First-principles data

3C-Ag was studied in PBE, where its volume equals 17.8 Å³/atom. Measurements on it find a volume of 17.05 Å³/atom (293 K, diffraction).